Crystal, Symmetry, System, Theory, Result, experiment
Ga₂B₂P₃Sb, "R3m, No. 160", +4.5% (0001) biaxial strain, TASK, mean electron effective mass 0.17 electron masses, -
Ag2Ni3TaO8, R-3m, -, PBE+U, lattice constant a 6.269 Å; lattice constant c 15.05 Å, -
MgCu₂GeTe₄, "Amm2, No. 38", -, HSEsol, computed band gap 0.00 eV, -
indium(III) fluoride (InF₃), "R3̄c, No. 167", -, optB88-vdW, volume 14.5 Å³ per atom, volume 15.19 Å³/atom (diffraction)
MgZr2ScRu2, P4mm, -, r2SCAN, density of states within about 0.4 eV of the Fermi level 0.610 states/eV per atom; energy relative to the I4mm order -8.336 meV/atom, -
HfSn₂S₂Se₄, "Cm, No. 8", +0.8% [010] uniaxial strain, rev-vdW-DF2, volume 25.2 Å³ per atom, -
MnBPb, "P2₁/m, No. 11", 90° spin-spiral state, r2SCAN, computed band gap 0.00 eV, -
Fe₅Co₆In, "Immm, No. 71", -1.6% (001) biaxial strain, MACE-MPA-0 (machine-learned potential), volume 12.0 Å³ per atom, -
LaNiAl, P-6m2, -, r2SCAN, density 5.644 g/cm³; mean distance to the nearest neighbour 2.730 Å; lattice constant a 4.297 Å; lattice constant c 4.132 Å; mean distance from the Ni site to its 3 nearest neighbours 2.481 Å, -
Mg₂Ga₂S₅, "P3̄m1, No. 164", -2% (0001) biaxial strain, rev-vdW-DF2, "energy relative to the unstrained cell 7.689 meV/atom; mean in-plane stress, positive in tension -3.023 GPa", -
Sr₃Zn₄Si₂, "C2/m, No. 12", P = 6 GPa, r2SCAN, density of states within about 0.2 eV of the Fermi level 0.379 states/eV per atom, -
Ag₂NiAu, "P4/mmm, No. 123", P = 4.5 GPa, PBEsol, mean Fermi velocity 4.810 10⁵ m/s, -